{"compound": "RbCaAt3", "space_group": "P63/mmc", "method": "GGA-PBEsol", "mean atomic volume [Å³/atom]": 47}
{"compound": "MgCdS2", "space_group": "R3m", "system": "uniaxial strain ε = +0.5% along [0001]", "method": "GGA-PBEsol", "mean atomic volume [Å³/atom]": 24}
{"compound": "Au2Br3Cl", "space_group": "Pm", "method": "rVV10", "mean atomic volume [Å³/atom]": 28}
{"compound": "PbMgSnTe3", "space_group": "Imm2", "method": "HSEsol", "mean atomic volume [Å³/atom]": 30}
{"compound": "Cr2PdNi3P3", "space_group": "Amm2", "method": "SevenNet-l3i5 (machine-learned potential)", "mean atomic volume [Å³/atom]": 12}
{"compound": "MnP-type nickel monosilicide", "system": "uniaxial strain ε = -1% along [001]", "lab value": "unstrained NiSi (Pnma): volume 12.10 Å³/atom (diffraction)", "method": "GGA-PBEsol", "mean atomic volume [Å³/atom]": 12}
{"compound": "indium orthotantalate (InTaO4)", "space_group": "C2/m", "system": "uniaxial strain ε = -0.75% along [010]", "lab value": "unstrained InTaO4 (P2/c): volume 11.98 Å³/atom (diffraction)", "method": "PET-MAD-S 1.6 (machine-learned potential)", "mean atomic volume [Å³/atom]": 14}
{"compound": "In2Ga3P3As2", "space_group": "R3m", "method": "HSE03", "mean atomic volume [Å³/atom]": 24}
{"compound": "TaPt2SSe5", "space_group": "P3m1", "system": "at 1 GPa", "method": "rVV10", "mean atomic volume [Å³/atom]": 22}
{"compound": "Ti2NbSi2", "space_group": "P4/mbm", "system": "+3% uniaxial strain along [110]", "method": "GGA-PBEsol", "mean atomic volume [Å³/atom]": 15}
{"compound": "Mg4TaNbN6", "space_group": "Cm", "method": "OFR2", "mean atomic volume [Å³/atom]": 13}
{"compound": "CaRu2As2", "space_group": "I4/mmm", "method": "PET-OMat-S (machine-learned potential)", "mean atomic volume [Å³/atom]": 19}
{"compound": "Zr2TiRh9", "space_group": "P-3m1", "method": "GAM", "mean atomic volume [Å³/atom]": 15}
{"compound": "Na3HF2", "space_group": "P-3m1", "method": "GGA-PBEsol", "mean atomic volume [Å³/atom]": 13}
{"compound": "Mg2HgZn2Se5", "space_group": "I-4m2", "system": "at 1.5 gigapascals", "method": "PET-MAD-S 1.6+D3(BJ) (machine-learned potential)", "mean atomic volume [Å³/atom]": 24}
{"compound": "gadolinium scandium oxide (GdScO3)", "space_group": "Pnma", "system": "uniaxial strain ε = +3% along [100]", "lab value": "unstrained GdScO3 (Pnma): volume 12.47 Å³/atom (diffraction)", "method": "HSE06", "mean atomic volume [Å³/atom]": 13}
{"compound": "InGaS2", "space_group": "R3m", "system": "uniaxial strain ε = +0.5% along [0001]", "method": "HSE06+D3(BJ)", "mean atomic volume [Å³/atom]": 23}
{"compound": "silver aluminum disulfide (AgAlS2)", "space_group": "Pna21", "lab value": "AgAlS2 (P3m1): volume 18.14 Å³/atom (diffraction)", "method": "r²SCAN+D4", "mean atomic volume [Å³/atom]": 21}
{"compound": "ZrAlC2", "space_group": "P4/mmm", "method": "r²SCAN-L", "mean atomic volume [Å³/atom]": 12}
{"compound": "Sr3In2O5Se", "space_group": "P4/mmm", "method": "SevenNet-0 (machine-learned potential)", "mean atomic volume [Å³/atom]": 18}
{"compound": "chalcopyrite zinc tin diarsenide", "system": "(001) biaxial strain, ε = +1%", "lab value": "unstrained ZnSnAs2 (I-42d): volume 25.04 Å³/atom (diffraction)", "method": "optPBE-vdW", "mean atomic volume [Å³/atom]": 27}
{"compound": "RuPd2NiGe2", "space_group": "P-4m2", "system": "uniaxial strain ε = +1.5% along [001]", "method": "SOGGA", "mean atomic volume [Å³/atom]": 14}
{"compound": "half-Heusler TaFeSb", "system": "(111) biaxial strain, ε = +0.8%", "method": "LDA", "mean atomic volume [Å³/atom]": 17}
{"compound": "La3CuSnSe7", "space_group": "P63", "system": "(0001) biaxial strain, ε = +1.2%", "method": "MACE-MPA-0 (machine-learned potential)", "mean atomic volume [Å³/atom]": 27}
{"compound": "Si3GeSn2", "space_group": "P3m1", "system": "(0001) biaxial strain, ε = -0.75%", "method": "GFN1-xTB (tight binding)", "mean atomic volume [Å³/atom]": 25}
{"compound": "GdRbO2", "space_group": "R-3m", "lab value": "volume 17.79 Å³/atom (diffraction)", "method": "HSE06", "mean atomic volume [Å³/atom]": 20}
{"compound": "BaPt3O6", "space_group": "Cmmm", "method": "GGA-PBEsol", "mean atomic volume [Å³/atom]": 13}
{"compound": "AlBAs2", "space_group": "P-4m2", "system": "-1% biaxial strain in the (100) plane", "method": "r²SCAN", "mean atomic volume [Å³/atom]": 18}
{"compound": "ScYTa2O8", "space_group": "P2", "method": "GGA-PBEsol", "mean atomic volume [Å³/atom]": 12}
{"compound": "Ni2PdCu3P6", "space_group": "R-3", "method": "r²SCAN", "mean atomic volume [Å³/atom]": 14}
{"compound": "MgCo2B2", "space_group": "I4/mmm", "method": "TM", "mean atomic volume [Å³/atom]": 10}
{"compound": "CsGaSe2", "space_group": "C2/c", "method": "MACE-MPA-0 (machine-learned potential)", "mean atomic volume [Å³/atom]": 37}